First-principles data

| formula | symmetry | system | theory | remark | result | measured |
|---|---|---|---|---|---|---|
| D022 TaPd3 | I4/mmm | (100) surface, 3.9 Å film | GGA-PBE | - | avg. NN distance rNN 2.636 Å; distance between the top and bottom atomic planes of the slab 2.633 Å; shortest nearest-neighbor distance 2.595 Å | - |
| Rh3Si2(0001) | P-3m1 | film thickness 15.1 Å | GGA-PBEsol | - | work function φ 4.75 eV | - |
| Si3C | Imm2 | - | revPBE | - | electronic DOS in a window of about ±0.4 eV centered on the Fermi energy 0.141 states/eV per atom | - |
| ordered InSe0.5S0.5 | P-3m1 | - | PBE+D3(BJ)-ATM | - | cell volume per atom 28.1 Å3/atom | - |
| hafnium oxide | Pbca | - | r²SCAN | - | computed maximum bandgap in the neighbourhood of the Fermi energy 4.850 eV; computed E_LUMO − E_HOMO 4.850 eV | HfO2 (phase not stated): band gap 5.8 eV |
| LiCaN | Pnma | - | r²SCAN | - | computed maximum bandgap in the neighbourhood of the Fermi energy 1.898 eV; computed E_LUMO − E_HOMO 1.898 eV | - |
| GeIn2Te4 | - | sheet | GGA-PBEsol | - | work function φ 5.14 eV | - |
| NaCoF4 | Cmmm | (010) surface, 10.7 Å film | GGA-PBEsol | - | ionization potential 7.07 eV | - |
| YSc3AlN5 | Cm | neutral N self-interstitial (N_i), relative to the pure elements, supercell of 30 atoms | LDA | doubtful: it includes the strain energy of another functional's geometry | formation energy 0.61 eV | - |
| CoFe(11-20) | P-6m2 | film thickness 7.5 Å | r²SCAN | - | total magnetic moment per atom 2.43 μ_B/atom | - |
| Ce2ZrS6 | P-3m1 | neutral Ce-site vacancy (V_Ce), relative to the pure elements, supercell of 36 atoms | GGA-PBEsol | - | formation energy 8.17 eV | - |
| L12 Ni3Fe | Pm-3m | - | GGA-PBEsol | doubtful | average electron speed at the Fermi level 2.884 10⁵ m/s | - |
| CsGdCdTe3 | Cmcm | neutral Te self-interstitial (Te_i), 36-atom host supercell | GGA-PBEsol | - | largest local spin magnetic moment μ_spin 6.906 μ_B | - |
| B2SbAs | P-4m2 | neutral As antisite on the B site (As_B), 32-atom host supercell | PBE+D3 | - | computed E_LUMO − E_HOMO 0.079 eV | - |
| SnGeSi | Pmm2 | - | LAK | - | electronic DOS in a window of about ±0.4 eV centered on the Fermi energy 0.050 states/eV per atom | - |
| rhombohedral aluminum carbide | - | - | HSE | - | computed maximum bandgap in the neighbourhood of the Fermi energy 2.152 eV; computed E_LUMO − E_HOMO 2.152 eV | band gap 3.0 eV (approximate value) |
| Zn3Ag5 | Amm2 | - | vdW-DF-C09 | - | cell volume per atom 15.5 Å3/atom | - |
| In5GaTe2Se4 | Cm | sheet, 1 layer | PET-OMat-S+D3(BJ) (machine-learned potential) | - | formation energy -0.34 eV/atom | - |
| ScCu3 | I4/mmm | - | LDA | - | electronic DOS in a window of about ±0.2 eV centered on the Fermi energy 0.486 states/eV per atom; average electron speed at the Fermi level 4.910 10⁵ m/s | - |
| TiAsCl | P3m1 | -1% biaxial strain in the (0001) plane | PBE+D3(BJ) | - | unit-cell edge length a 3.422 Å; lattice parameter c 5.921 Å | - |
| ZnAg3 | P63/mmc | neutral C interstitial, 24-atom cell | LDA | doubtful | electronic DOS in a window of about ±0.4 eV centered on the Fermi energy 0.266 states/eV per atom | - |
| Nb4CN3 | Cmmm | B substituting for N (site 2 of 2), 16.7% B | WC | - | electronic DOS in a window of about ±0.4 eV centered on the Fermi energy 0.411 states/eV per atom | - |
| fluorite-type PtIn2 | - | Au-on-Pt substitution (Au_Pt), 1 of 8 replaced | r²SCAN | - | ΔE_sub 0.80 eV | - |
| Li16Nb2P8O | R-3 | - | GGA-PBEsol | - | electron band mass 0.75 m0 | - |
| Sc5InN6 | P2/m | neutral In-on-Sc antisite (site 2 of 3), 24-atom cell | GGA-PBEsol | - | average outward breathing displacement of the defect's nearest neighbours 0.057 Å; maximum atomic displacement in the host lattice 0.069 Å | - |
| 2H-SiC | P63mc | (10-10) surface, 10.7 Å film, hydrogen-capped | HSE06@PBE | - | ionization potential 5.53 eV | - |
| Mo2ReS5Se | Cm | two-dimensional (2D) nanosheet, 1-layer | MACE-MPA-0 (machine-learned potential) | doubtful: it includes the strain energy of another functional's geometry | formation energy -0.67 eV/atom | - |
| Ta3Al2SiC5 | P1 | - | MACE-MPA-0 (machine-learned potential) | - | formation energy -0.05 eV/atom | - |
| B1 rubidium hydride | - | Na-on-Rb substitution (Na_Rb), 1 of 27 replaced | GGA-PBEsol | doubtful | ΔE_sub 0.36 eV | - |
| ordered Ge1.5Si1.5N4 | Pm | In-on-Ge substitution (In_Ge) (site 2 of 3), 1 of 6 replaced | GGA-PBEsol | doubtful: the moment doesn't fit the electron count, so bands are partly filled on this k-mesh | computed maximum bandgap in the neighbourhood of the Fermi energy 2.896 eV; computed E_LUMO − E_HOMO 0.000 eV | - |
| Zr2SnPbH6 | Amm2 | - | LDA | - | electronic DOS in a window of about ±0.4 eV centered on the Fermi energy 0.208 states/eV per atom | - |
| calcite-type SrCO3 | R-3c | - | GGA-PBEsol | - | cell volume per atom 14.3 Å3/atom | SrCO3 (Pnma): volume 12.84 Å³/atom (diffraction) |